Computed values

SmN (Fm-3m) was studied in r2SCAN+rVV10, where its bulk modulus B equals 161 GPa.

Within PBEsol against the same mixture, CsBiHf2O6 (Pmc21) (compare: mixture) is found to have a PBEsol energy relative to the mixture of competing phases of 27 meV/atom.

Ba2PdO2F2 (I4/mmm) was studied in DFT (r2SCAN), where its crystal density equals 6.18 g/cm3, its crystal binding energy relative to isolated atoms equals 5.00 eV atom⁻¹ and its D(E_F) equals 0.36 per eV per atom.

BaOsIr5P2 (P4/mmm) was studied in DFT (PBE), where its E_f equals -0.46 eV atom⁻¹.

Cr2SiO4 (Fddd) was studied in DFT (PBE), where its E_f equals -1.94 eV atom⁻¹.

Within DFT (r2SCAN), CsSbS2 (C2/c) is found to have a calculated band gap of 2.11 eV.

Within the RPA on the volume (on PBEsol's orbitals), lithium antimonide (Fm-3m) is found to have a volume in the random-phase approximation of 17.10 Å^3/atom. Experiment gives it a volume of 17.64 Å³/atom (diffraction).

Within DFT (r2SCAN), KScBr4 (C2/c) is found to have a volume of 35.8 Å^3/atom.